Calculated properties

## ReMoNb$_{2}$Te$_{8}$ [P3m1, trigonal]
DFT (LDA) results
calculated band gap: 0.00 eV

## SnSr$_{2}$I$_{6}$ [R-3m, rhombohedral]
rev-vdW-DF2 results
electron effective mass: 0.40 m_e

## ordered HgS$_{0.25}$Se$_{0.5}$Te$_{0.25}$ [R3m, rhombohedral], -1.5% biaxial strain in the (10-10) plane
N12 results
volume: 29.6 Å³/atom

## ZrS$_{3}$ [P2$_{1}$/m, monoclinic]
HSE06+D3 results
calculated smallest direct gap: 2.038 eV
hole mass (harmonic mean over directions): 0.709 m_e
observed: smallest direct gap = 2.57 eV (ZrSe3 type, single crystal, E perpendicular to b, optical absorption), hole mass = 0.87 m_e (along b, nano-ARPES)

## In$_{6}$As$_{5}$Sb [P3m1, trigonal]
DFT-PBEsol results
lowest optical phonon at the zone centre (negative if imaginary): 24.73 cm⁻¹

## C$_{10}$H$_{2}$Cl$_{2}$O$_{2}$S$_{2}$ [P2$_{1}$/c, monoclinic], at 2 GPa
PET-OMat-S+D3(BJ) (machine-learned potential) results
lowest optical phonon at the zone centre (negative if imaginary): 27.57 cm⁻¹

## LaBiS [P4/nmm]
PET-MAD-S 1.6 (machine-learned potential) results
volume: 28.4 Å³/atom

## ordered Zn$_{0.5}$Cd$_{0.5}$S$_{0.75}$Se$_{0.25}$ [Pmm2, orthorhombic]
DFT-HSE06 results
volume: 23.4 Å³/atom

## Zn$_{2}$Ba$_{4}$N$_{2}$AsP [Pm, monoclinic]
MACE-MPA-0+D3(BJ) (machine-learned potential) results
remark: without LO-TO splitting
highest zone-center phonon: 481 cm-1

## Pt$_{4}$Co$_{3}$Mo [I4/mmm, tetragonal]
DFT-r2SCAN results
lattice constant a: 3.801 Å
lattice constant c: 15.37 Å
density: 15.75 g/cm³
mean distance to the nearest neighbour: 2.680 Å

## Mn$_{2}$GaLiO$_{6}$ [R3, rhombohedral], spins ferromagnetic
DFT-r2SCAN results
hole mass (harmonic mean over directions): 2.903 m_e
largest spin moment on one atom: 2.882 μB

## Nb4Ag3 [P6/mmm]
DFT-PBEsol results
density of states within about 0.2 eV of the Fermi level: 0.991 states/eV per atom
shear modulus (Hill average): 64.71 GPa
Young's modulus (Hill average): 172.6 GPa
elastic constant C11: 273.4 GPa
elastic constant C12: 153.5 GPa
elastic constant C13: 99.93 GPa

## Pt$_{4}$SnS$_{10}$ [C2/m, monoclinic]
TM results
remark: doubtful
hole mass (harmonic mean over directions): 1.164 m_e

## TaGe2 [Pnma]
optB88-vdW results
remark: doubtful: it includes the strain energy of another functional's geometry
formation energy: -0.02 eV/atom

## VOBr3 [Aem2]
DFT-r2SCAN results
remark: doubtful
electron effective mass: 3.19 m_e

## ordered Cd$_{0.75}$Hg$_{0.25}$S$_{0.75}$Se$_{0.25}$ [P4/mmm, tetragonal]
DFT (LDA) results
reflectance at 589 nm: 31.28 %
refractive index at 589 nm: 3.514
refractive index at 193 nm: 1.239
extinction coefficient at 193 nm: 1.965

## SbOBr [P4/nmm], +3% biaxial strain in the (001) plane
vdW-DF-cx results
remark: doubtful: it relaxed to a cell whose proportions differ from the given one's by over 8%
electron effective mass: 0.44 m_e

## W [Im-3m], -2.25% uniaxial strain along [111], other dimensions held
DFT (LDA) results
remark: doubtful: the pseudopotential, basis or grid may have caused an error
density of states within about 0.2 eV of the Fermi level: 0.580 states/eV per atom

## InHgAs [C2/m, monoclinic], +2.4% uniaxial strain along [001], other dimensions held
DFT-PBEsol results
mean distance to the nearest neighbour: 2.796 Å
shortest distance from As to its first shell of neighbours: 2.609 Å
longest distance from As to its first shell of neighbours: 3.300 Å

## GeF$_{4}$ [C2/c, monoclinic], +2% biaxial strain in the (010) plane
GAM results
calculated smallest direct gap: 5.950 eV

## C$_{16}$H$_{8}$N$_{2}$ [P-1, triclinic], at 2 GPa
r²SCAN+D3(BJ) results
electron effective mass: 1.67 m_e

## Lu$_{2}$Sr$_{3}$O$_{5}$Te [P4/mmm, tetragonal]
DFT-r2SCAN results
formation energy: -3.17 eV/atom

## ordered In$_{2}$Se$_{0.5}$S$_{0.5}$ [Amm2, orthorhombic], +0.5% biaxial strain in the (001) plane
DFT-HSE06 results
volume: 26.2 Å³/atom

## CuPt$_{5}$ [Cmmm, orthorhombic]
vdW-DF2 results
calculated band gap: 0.00 eV